Calculations on Sn2SSe in R-3m with LAK (remark: doubtful: it includes the strain energy of another functional's geometry) yield a heat of formation of -0.28 eV atom⁻¹.
With r2SCAN meta-GGA, we obtain for Cd2NiH4 in Cmmm a V/N of 10.3 A^3/atom.
Calculations on Nb2SSe3 in P-6m2 with DFT (PBE) (remark: doubtful: it includes the strain energy of another functional's geometry) yield a heat of formation of -0.91 eV atom⁻¹.
Calculations on cubic CdMg3N in Pm-3m with SevenNet-0 (machine-learned potential) yield a compression modulus of 64 GPa.
With DFT (PBEsol), we obtain for tetragonal NbP in I4_1md (+1% strain applied along the [001] axis) a V/N of 15.6 A^3/atom.
With optB86b-vdW, we obtain for trigonal NbSSe3W in P3m1 (remark: doubtful: it includes the strain energy of another functional's geometry) a heat of formation of -0.78 eV atom⁻¹.
With PW91, we obtain for SrLaInO4 in I4mm (remark: doubtful: it includes the strain energy of another functional's geometry) a heat of formation of -2.51 eV atom⁻¹.
With DFT (PBE), we obtain for rhombohedral In2NP in R3m ((0001) biaxial strain, ε = +2%) a lattice parameter a of 3.958 Å, a c of 38.13 Å, a volumetric mass density of 5.290 g/cm³, a nearest-neighbor distance averaged over all atoms of 2.326 Å, a shortest N–neighbor distance in the first coordination shell of 2.183 Å and a largest N–ligand distance in the first coordination shell of 2.357 Å.
Calculations on rhombohedral InN5Sc2Y2 in R3m with DFT (PBE) yield a theoretical direct band gap of 1.208 eV.
In experiments on FeGe (P213), the volume is 12.89 Å³/atom (diffraction). Calculations on hexagonal FeGe in P6/mmm (spins alternating (0001) planes) with DFT (PBE) yield a V/N of 14.5 A^3/atom.
Measurements on MoSe1.5Te0.5 (alloy, P63/mmc) find an optical gap of 1.42 eV (1 layer, photoluminescence peak). Calculations on trigonal ordered MoSe1.5Te0.5 in P3m1 (+1.2% strain applied along the [11-20] axis) with HSE06 hybrid DFT yield a theoretical direct band gap of 1.465 eV.
Calculations on a free-standing 2D crystal of Bi3GaIn2Se6Te3 with DFT (PBEsol) (remark: doubtful) yield an electron affinity of 4.32 eV.
With revPBE+D3(BJ), we obtain for trigonal Al2GaNP2 in P3m1 (under an applied pressure of 1.5 GPa) a V/N of 16.6 A^3/atom.
Calculations on tetragonal ordered Hf0.25Zr0.5Ti0.25O2 in P-42m with DFT (PBE) (remark: doubtful) yield an orientationally averaged effective hole mass (harmonic average) of 2.411 mₑ.
With MACE-MPA-0 (machine-learned potential), we obtain for tetragonal O3SnZr in P4mm a heat of formation of -2.54 eV atom⁻¹.
With PBEsol+D3, we obtain for trigonal Mg2O3Zn in P-3m1 ((11-20) biaxial strain, ε = -0.5%) a theoretical direct band gap of 3.195 eV.
With rVV10, we obtain for hexagonal ordered W0.5Mo0.5STe in P-6m2 (-1.5% strain applied along the [1-100] axis) a lowest ω_opt(Γ) (< 0 if imaginary) of 23.78 cm^-1.
Calculations on monoclinic AsLuSb in C2 (+3% strain applied along the [010] axis) with RPBE yield a near-Fermi-level density of states (DOS, window half-width ≈ 0.4 eV) of 0.298 states/eV per atom.
Calculations on tetragonal Al2As4BGa in P-42m ((001) biaxial strain, ε = +2.4%) with r2SCAN+rVV10 yield a theoretical energy gap of 0.51 eV.
With DFT (PBE), we obtain for MgCdSSe in P3m1 (-1.6% biaxial strain in the (10-10) plane) a lowest ω_opt(Γ) (< 0 if imaginary) of 55.23 cm^-1, a direction-averaged optical dielectric constant of 5.449 and a direction-averaged n(0) of 2.334.
With DFT (PBE), we obtain for rhombohedral CdGaInO4 in R3m a volumetric mass density of 6.429 g/cm³, a nearest-neighbor distance averaged over all atoms of 2.067 Å, a lattice parameter a of 3.431 Å, a c of 27.43 Å and an average nearest-neighbor distance at the 4-coordinate Cd site of 2.188 Å.
With DFT (PBE), we obtain for monoclinic ordered InGa0.5Al0.5O3 in Cm a shortest In–neighbor distance in the first coordination shell of 2.015 Å and a largest In–ligand distance in the first coordination shell of 2.335 Å.
With DFT (PBEsol), we obtain for orthorhombic Cu4LaNi in Cmmm ((001) biaxial strain, ε = -3%) a theoretical energy gap of 0.00 eV.
Calculations on a sheet of GeBi2Te4 with r2SCAN meta-GGA yield a theoretical direct band gap of 0.861 eV.